[r2SCAN meta-GGA] Na2GeMoN4 (space group #82), uniaxial strain ε = +0.8% along [001]: wavenumber of the lowest-lying optical phonon at the Brillouin zone centre (negative if imaginary) = 130.6 cm^-1, average high-frequency dielectric constant = 5.206, polarization-averaged long-wavelength refractive index = 2.282, refractive index difference n_e − n_o = 0.037
[r2SCAN meta-GGA] Mn2FeGe (manganese iron germanide) (space group #216) (remark: doubtful): longitudinal sound speed in the polycrystalline material = 4.772 km/s, speed of sound (shear waves, polycrystal) = 1.959 km/s, Debye characteristic temperature from elastic data = 283.5 K
[r2SCAN meta-GGA] cubic BaSnO3 (space group Pm-3m): a = 4.136 angstrom, volumetric mass density = 7.137 g/cm3, average nearest-neighbour interatomic distance = 2.239 angstrom, average nearest-neighbor distance around Sn (CN = 6) = 2.068 angstrom; vs expt.: a = 4.116 Å (cubic perovskite), density 7.23 g/cm³ (calculated from lattice parameter)
[DFT (PBEsol)] B3AlN2As2 (space group #8): average B-site bond length (first coordination sphere) = 1.769 angstrom
[DFT (PBEsol)] BiNbO4 (space group C2/c): mean atomic volume = 13 Å³/atom; vs expt.: BiNbO4 (P-1): volume 13.55 Å³/atom (diffraction)
[r2SCAN+D4] Ba2LaAgF8 (barium lanthanum silver fluoride) (space group #139): ε(0) = 9
[r2SCAN meta-GGA] AgTaCl6 (silver tantalum chloride) (space group #148), at a pressure of 1.5 GPa: wavenumber of the lowest-lying optical phonon at the Brillouin zone centre (negative if imaginary) = 53.02 cm^-1
[rVV10] alpha-KrF2, at a pressure of 8 GPa: mean atomic volume = 14 Å³/atom